DFT results

ordered GaSe0.5S0.5 (P3m1, no. 156), bromine-on-selenium substitution (site 1 of 2), 1 in 8 by PBE+D3(BJ) (remark: doubtful: the moment doesn't fit the electron count, so bands are partly filled on this k-mesh) → theoretical maximum gap around the Fermi energy 0.560 eV, theoretical energy gap between occupied and unoccupied states 0.000 eV
ZrHfSiGeO8 (I-4m2, no. 119) by r²SCAN → theoretical maximum gap around the Fermi energy 5.351 eV, theoretical energy gap between occupied and unoccupied states 5.351 eV
Al2ZnSiO6 (P-3m1, no. 164), neutral zinc monovacancy, 40-atom cell by PBE+D3(BJ) → theoretical maximum gap around the Fermi energy 0.547 eV, theoretical energy gap between occupied and unoccupied states 0.000 eV
gallium scandium nitride Ga2ScN3 (P6_3mc, no. 186) by HSE06+D3(BJ) → theoretical maximum gap around the Fermi energy 3.220 eV, theoretical energy gap between occupied and unoccupied states 3.220 eV
ordered CdSe0.5Te0.5 (P3m1, no. 156), neutral selenium-on-tellurium antisite defect, 36-atom cell by PBE0@PBE → theoretical maximum gap around the Fermi energy 1.814 eV, theoretical energy gap between occupied and unoccupied states 1.814 eV
silver bismuth molybdenum oxide AgBiMo2O8 (I-4, no. 82), lead-on-silver substitution, 1 in 4 by HSE → theoretical maximum gap around the Fermi energy 2.891 eV, theoretical energy gap between occupied and unoccupied states 0.000 eV, max. atomic spin moment ms 0.091 Bohr magnetons
orthorhombic BaCl2 (Pnma), Te substituting for Cl (12-fold site), 6.25% Te by HSE06@PBE → theoretical maximum gap around the Fermi energy 2.998 eV, theoretical energy gap between occupied and unoccupied states 1.269 eV, net spin magnetic moment per cell 1 Bohr magnetons, max. atomic spin moment ms 0.325 Bohr magnetons
BeCdZn2S4 (P3m1) by GGA-PBEsol → theoretical maximum gap around the Fermi energy 1.708 eV, theoretical energy gap between occupied and unoccupied states 1.708 eV
MnS (I-4m2), Zn substituting for Mn, 1 in 16 by HSE → theoretical maximum gap around the Fermi energy 3.336 eV, theoretical energy gap between occupied and unoccupied states 3.336 eV, net spin magnetic moment per cell 5 Bohr magnetons, max. atomic spin moment ms 4.255 Bohr magnetons
magnesium zinc oxide Mg5ZnO6 (C2/m, no. 12) by r²SCAN → theoretical maximum gap around the Fermi energy 4.238 eV, theoretical energy gap between occupied and unoccupied states 4.238 eV
3R-gallium selenide, neutral selenium monovacancy (site 1 of 2), 28-atom cell by PBE0@PBE → theoretical maximum gap around the Fermi energy 1.671 eV, theoretical energy gap between occupied and unoccupied states 1.671 eV; vs observed: undoped GaSe (R3m): band gap = 2.01 eV (295 K, photoluminescence peak)
indium gallium aluminum nitride InGa2Al3N6 (P1, no. 1) by GGA-PBEsol (remark: doubtful: it relaxed to a cell whose proportions differ from the given one's by over 8%) → theoretical maximum gap around the Fermi energy 1.975 eV, theoretical energy gap between occupied and unoccupied states 1.975 eV
CuPt-ordered GaP0.5As0.5, aluminum-on-gallium substitution (next to 3 As and 1 P), 1 in 14 by HSE06@PBE → theoretical maximum gap around the Fermi energy 1.537 eV, theoretical energy gap between occupied and unoccupied states 1.537 eV; vs observed: undoped GaP0.5As0.5 (alloy, F-43m): band gap = 2.05 eV
ordered In0.5Al0.5N (P3m1, no. 156), neutral interstitial lithium, under +1.5% of biaxial strain in the (0001) plane (on the ordered crystal's own axes), 36-atom cell by GGA-PBE → theoretical maximum gap around the Fermi energy 0.911 eV, theoretical energy gap between occupied and unoccupied states 0.000 eV; vs observed: In0.5Al0.5N (alloy, wurtzite, P63mc): optical gap = 2.56 eV (film, sputtered on sapphire, degenerate n-type 10^20-10^21 cm-3, Burstein-Moss shifted)
ordered WS0.5Se1.5 (P3m1, no. 156) by HSE06@PBE → theoretical maximum gap around the Fermi energy 1.277 eV, theoretical energy gap between occupied and unoccupied states 1.277 eV
ordered PbS0.4Se0.6 (C2/m, no. 12) by HSE06@PBE → theoretical maximum gap around the Fermi energy 0.724 eV, theoretical energy gap between occupied and unoccupied states 0.724 eV